At the r²SCAN level, LaY2Cu [P4mm] (remark: doubtful) shows a mean Fermi velocity of 2.407 10⁵ m/s.
According to GGA-PBEsol, rhombohedral Al<sub>2</sub>B<sub>3</sub>P<sub>4</sub>As [#160] has a theoretical band gap of 0.20 eV.
At the GGA-PBEsol level, tetragonal Cs2MgSiTe4 [I-42m, tetragonal] shows an elastic Debye temperature of 134.0 K.
According to GGA-PBEsol, tetragonal CsLiCdS<sub>2</sub> [#119] has an elastic constant C13 of 15.71 GPa, an elastic constant C33 of 41.54 GPa, an elastic constant C44 of 13.31 GPa, a Poisson's ratio (Hill average) of 0.248, a longitudinal speed of sound in a polycrystal of 3.452 km/s and a transverse speed of sound in a polycrystal of 1.998 km/s.
According to SCAN, cubic HfMnPtRh [#216] has a density of states within about 0.2 eV of the Fermi level of 0.618 states/eV per atom, a mean Fermi velocity of 5.496 10⁵ m/s, a spin polarisation near the Fermi level of -16.47 % and a largest spin moment on one atom of 4.185 μB.
According to CHGNet 0.3.0 (machine-learned potential), zinc-blende ZnO (-1.6% [110] uniaxial strain) has an energy relative to the unstrained cell of 0.921 meV/atom and a uniaxial stress, positive in tension of -1.543 GPa.
According to LC-ωPBE, monoclinic zirconium molybdate [#15] (-0.75% [001] uniaxial strain) has a theoretical band gap of 9.79 eV.
At the r²SCAN level, monoclinic ordered Hg<sub>0.5</sub>Mg<sub>0.5</sub>Se [#8] (at p = 4 GPa) shows a lowest optical phonon at the zone centre (negative if imaginary) of 11.68 cm⁻¹.
At the OFR2 level, Zr4N3 [I4/mmm] (remark: doubtful: it includes the strain energy of another functional's geometry) shows a formation energy of -1.72 eV per atom.
At the r²SCAN level, Sc2In2AlN5 [R3m] (remark: without LO-TO splitting) shows a highest zone-center phonon frequency of 679 cm⁻¹.
According to WC, cubic platinum monogermanide (PtGe) [#198] has a density of states within about 0.2 eV of the Fermi level of 0.324 states/eV per atom.
At the PET-OMAD-S (machine-learned potential) level, monoclinic Al<sub>3</sub>NPAs [#8] shows a volume of 17.1 Å³ per atom.
At the GGA-PBEsol level, trigonal RbCaSbI<sub>6</sub> [#149] (biaxially strained by +1.5% in the (0001) plane) (remark: without LO-TO splitting) shows a highest zone-center phonon frequency of 184 cm⁻¹.
At the PET-OMat-S (machine-learned potential) level, orthorhombic RuCoAl [#63] (biaxially strained by +1.6% in the (001) plane) shows a lowest optical phonon at the zone centre (negative if imaginary) of 23.81 cm⁻¹.
According to GGA-PBEsol, Al4As3Sb [Pmm2] (at 1.5 GPa) has a volume of 23.9 Å³ per atom.
At the HSE level, SrLa2TiO6 [C2/m] shows a theoretical band gap of 4.67 eV.
At the HSE level, orthorhombic ordered Ge<sub>1.5</sub>Sn<sub>1.5</sub>C [#25] shows a formation energy of 0.51 eV per atom.
According to r²SCAN, orthorhombic ordered Ga<sub>0.75</sub>Al<sub>0.25</sub>N [#38] (+3% uniaxial deformation along [001], cell otherwise fixed) has a mean distance to the nearest neighbour of 1.937 Å, a shortest distance from Al to its first shell of neighbours of 1.914 Å and a longest distance from Al to its first shell of neighbours of 1.924 Å.
According to GGA-PBEsol, tetragonal Sr<sub>2</sub>FeO<sub>2</sub>F<sub>2</sub> [#139] (-1.2% [110] uniaxial strain) has a net magnetic moment of 0.44 μB per atom.
In experiments on CS2 (Cmce) at ambient pressure, the highest zone-centre phonon is 1530 cm⁻¹ (ATR infrared). At the r2SCAN+D3(BJ) level, rhombohedral carbon disulfide (CS<sub>2</sub>) [#167] (at p = 8 GPa) (remark: without LO-TO splitting) shows a highest zone-center phonon frequency of 1612 cm⁻¹.
According to HSE, orthorhombic YCoGa<sub>2</sub> [#63] has a density of states within about 0.2 eV of the Fermi level of 0.563 states/eV per atom.
In experiments on unstrained Li2O (Fm-3m), the electronic permittivity is 2.68 (infrared reflectivity). In experiments on unstrained Li2O (cubic, Fm-3m), the refractive index is 1.644 (at 589 nm, 298 K). At the AM05 level, antifluorite lithium oxide (biaxially strained by +2.4% in the (110) plane) shows a lowest optical phonon at the zone centre (negative if imaginary) of 371.8 cm⁻¹, a mean electronic relative permittivity of 2.894 and a long-wavelength refractive index (mean over directions) of 1.701.
According to PET-OMAD-S (machine-learned potential), InAl5As4Sb2 [P3m1] has a bulk modulus of 58 GPa.
At the HSE level, cubic Ru<sub>7</sub>Pd [#229] (lattice fixed to that of Fe<sub>7</sub>Pd) shows a lowest optical phonon at the zone centre (negative if imaginary) of -337.4 cm⁻¹.
According to HSE, orthorhombic Ba<sub>6</sub>SrCa<sub>2</sub>Zn<sub>3</sub> [#35] (biaxially strained by +1.5% in the (001) plane) has a theoretical band gap of 0.00 eV.
At the PET-MAD-S 1.6 (machine-learned potential) level, tetragonal zinc germanium nitride (ZnGeN<sub>2</sub>) [#122] shows a formation energy of -0.37 eV per atom.
According to WC, Mg3ZnO4 [Pm-3m] has a volume of 9.6 Å³ per atom.
According to GGA-PBEsol, monoclinic ordered LiSn<sub>0.5</sub>Ge<sub>0.5</sub>Se<sub>1.5</sub>S<sub>0.5</sub> [#8] (biaxially strained by -1.6% in the (100) plane) has a static dielectric constant of 25.8.
According to r²SCAN, tetragonal AgCuCdSnTe<sub>4</sub> [#82] (remark: doubtful: the gap is so narrow that the bands may be crossed or inverted) has a theoretical band gap of 0.11 eV.
According to LDA, tetragonal B<sub>3</sub>N<sub>2</sub>P [#119] (remark: doubtful) has a hole mass (harmonic mean over directions) of 0.288 m_e.
According to MACE-MPA-0+D3(BJ) (machine-learned potential), GaCl [C2/m] (+2.4% shear strain between [100] and [010]) (remark: doubtful: it relaxed to a cell whose proportions differ from the given one's by over 8%) has a lowest optical phonon at the zone centre (negative if imaginary) of 74.73 cm⁻¹.
Measurements on Fe (Im-3m) find a volume of 11.78 Å³/atom (diffraction). At the EAM (force field) level, A15 Fe [Pm-3n] shows a volume of 11.7 Å³ per atom.